At the r2SCAN+D4 level, Cu2CdSiS4 (#31) shows an enthalpy of formation of -0.6 eV per atom.
According to DFT (LDA), K3Nb2AsSe11 (#9) has an a-axis lattice constant of 14.576 Å, a unit-cell parameter b of 12.514 Å, a c-axis lattice parameter of 9.629 Å and a unit cell parameter beta of 100.11 deg.
At the revPBE level, Ba2CuTeO6 (#12) (remark: it relaxed far from the starting structure) shows a theoretical direct gap E_g^dir of 0.85 eV.
At the DFT-PBEsol level, α-zirconium (#194) shows a polycrystalline shear modulus G of 32.7 GPa, an E_iso of 88.4 GPa, a ν (polycrystalline) of 0.352, a C11 of 151 GPa, a C12 of 67.6 GPa and a C13 of 72.8 GPa. When it is measured, the shear modulus is 37.5 GPa (298 K, ultrasonic sound velocities), the Young's modulus is 94.5 GPa, the Poisson's ratio is 0.33 (298 K, crystal bar), the C11 is 143.4 GPa (hcp, single crystal, 298 K), the C12 is 72.8 GPa (single crystal, ultrasonic) and the C13 is 65.3 GPa (single crystal, 298 K).
At the r2SCAN+D4 level, NaSmP2S6 (#14) shows a volume of 22 Å³ per atom. In the lab, NaSmP2S6 (P21/c) shows a volume of 21.80 Å³/atom (diffraction).
At the BLYP level, yttrium hexaboride (YB6) (#221) shows an a-axis lattice constant of 4.122 Å. As measured, YB6 (Pm-3m) has a = 4.08 Å (CaB6 type).
According to optB86b-vdW, CeRhAs (#62) has a polycrystalline shear modulus G of 34.3 GPa, an E_iso of 93.0 GPa, a ν (polycrystalline) of 0.354, a C11 of 92.3 GPa, a C12 of 70.0 GPa and a C13 of 86.3 GPa.
According to MS2, chalcopyrite AgFeSe2 has an a-axis lattice constant of 5.875 Å and a c-axis lattice parameter of 10.885 Å.
At the DFT (r2SCAN) level, PtHg2 (#123) shows an atomisation energy per atom of 2.30 eV per atom.
At the PET-OMATPES (a learned potential that was trained on r2SCAN), at its own relaxed structure and not DFT's level, wurtzite CdS (P63mc) shows an enthalpy of formation of -0.8 eV per atom. In the lab, CdS (P63mc) shows a formation enthalpy of -161.9 kJ/mol (single crystal, 298 K).
According to revTPSS, NaCl-type lanthanum monophosphide has a volume of 27 Å³ per atom. In experiments on LaP (Fm-3m), the volume is 27.34 Å³/atom (diffraction).
According to HSEsol, YNiSi3 (#65) has an a-axis lattice constant of 3.885 Å, a unit-cell parameter b of 20.793 Å and a c-axis lattice parameter of 3.908 Å. When it is measured, a = 3.93, b = 21.021, c = 3.96 Å (single crystal, single-crystal X-ray diffraction, on the paper's own axes).
At the TASK level, pyrope (Mg3Al2Si3O12) (geometry: r2SCAN) shows a theoretical E_g of 7.7 eV. Experiment gives it a band gap of 8.7 eV (pyrope, 300 K, normal-incidence specular reflectance).
According to DFT (r2SCAN), cubic perovskite caesium calcium chloride has an atomisation energy per atom of 3.95 eV per atom.
At the DFT (r2SCAN) level, Ni3Sn-type LaAl3 (P63/mmc) shows an a-axis lattice constant of 6.733 Å. Experimentally, LaAl3 (P63/mmc) has a = 6.662, c = 4.609 Å (hexagonal, Mg3Cd type).
At the LAK level, α-stannous selenide shows an a-axis lattice constant of 12.287 Å, a unit-cell parameter b of 4.160 Å and a c-axis lattice parameter of 5.024 Å. In the lab, it shows a = 11.516, b = 4.151, c = 4.446 Å (295 K, powder XRD, on the paper's own axes).